DFT results

r2SCAN+U+rVV10 gives CsCaCo2Cl8 in P-1, No. 2 a mean atomic volume of 27 Å^3/atom.

r2SCAN+rVV10 predicts that Rb5H4Cl in Immm, No. 71 has a mean atomic volume of 29 Å^3/atom.

r2SCAN gives Zr2Ag in I4/mmm, No. 139 a mean atomic volume of 21 Å^3/atom. In the lab, it shows a volume of 21.08 Å³/atom (diffraction).

r2SCAN gives CeRhPbH2 in P63/mmc, No. 194 a mean atomic volume of 16 Å^3/atom.

r2SCAN gives Mg3NiIn3Ge2 in P-62m, No. 189 a mean atomic volume of 20 Å^3/atom.

r2SCAN predicts that Y3Zn2Si4 in C2/m, No. 12 has a mean atomic volume of 19 Å^3/atom.

r2SCAN predicts that Ba11Os4O24 in I41/a has a mean atomic volume of 16 Å^3/atom.

r2SCAN+rVV10 gives C14H20N2S2 in P-1, No. 2 a mean atomic volume of 9 Å^3/atom.

r2SCAN gives Na3Sc3TiS8 in R-3m a mean atomic volume of 21 Å^3/atom.

r2SCAN+rVV10 gives PuSnCl5 in P21/m, No. 11 a mean atomic volume of 27 Å^3/atom.

r2SCAN predicts that L12 CrNi3 has a mean atomic volume of 11 Å^3/atom.

r2SCAN gives Ba2HfTiS6 in R-3m, No. 166 a mean atomic volume of 24 Å^3/atom.

r2SCAN predicts that Na2CePmS4 in P2/m, No. 10 has a mean atomic volume of 24 Å^3/atom.

r2SCAN predicts that Sc3Pt4In4 in Immm, No. 71 has a mean atomic volume of 20 Å^3/atom.

r2SCAN+rVV10 predicts that C14H19NO4S in P21 has a mean atomic volume of 9 Å^3/atom.

r2SCAN+rVV10 gives CuPO3F·2H2O in P21/c, No. 14 a mean atomic volume of 10 Å^3/atom. In experiments on it, the volume is 10.51 Å³/atom (293 K, diffraction).

r2SCAN+rVV10 predicts that Ba2AsSe5 in Cm, No. 8 has a mean atomic volume of 30 Å^3/atom.

r2SCAN gives VNi3Ir in Cm a mean atomic volume of 12 Å^3/atom.

r2SCAN+rVV10 gives Fr3H2Br in P-3m1, No. 164 a mean atomic volume of 38 Å^3/atom.

r2SCAN+U gives Li2LaNpF8 in I-4, No. 82 a mean atomic volume of 14 Å^3/atom.

r2SCAN gives Sc2Pd6B in R-3m, No. 166 a mean atomic volume of 15 Å^3/atom.

r2SCAN gives V2SiO7 in P63/m, No. 176 a mean atomic volume of 15 Å^3/atom.

r2SCAN+rVV10 gives La2GeI2 in P-3m1, No. 164 a mean atomic volume of 38 Å^3/atom. In the lab, La2GeI2 (P-3m1) shows a volume of 37.29 Å³/atom (diffraction).

r2SCAN gives CaAg3Pd4O12 in Im-3 a mean atomic volume of 11 Å^3/atom.

r2SCAN gives W2N3 in P31 a mean atomic volume of 11 Å^3/atom.

r2SCAN gives SrAg2Sn2 in I4/mmm, No. 139 a mean atomic volume of 26 Å^3/atom. In experiments on SrAg2Sn2 (I4/mmm), the volume is 25.58 Å³/atom (diffraction).

r2SCAN+rVV10 predicts that Tl2HgSn3Cl8 in R3m, No. 160 has a mean atomic volume of 35 Å^3/atom.

r2SCAN predicts that Ni12Pt2Si7 in P-6, No. 174 has a mean atomic volume of 11 Å^3/atom.

r2SCAN+U+rVV10 gives CsCo2PdBr8 in R-3, No. 148 a mean atomic volume of 29 Å^3/atom.

r2SCAN predicts that La2AuGa in P21/m has a mean atomic volume of 28 Å^3/atom.

r2SCAN gives LaRhIrGe2 in I-4m2, No. 119 a mean atomic volume of 19 Å^3/atom.

r2SCAN+U gives Li2PuTiF8 in I-4, No. 82 a mean atomic volume of 12 Å^3/atom.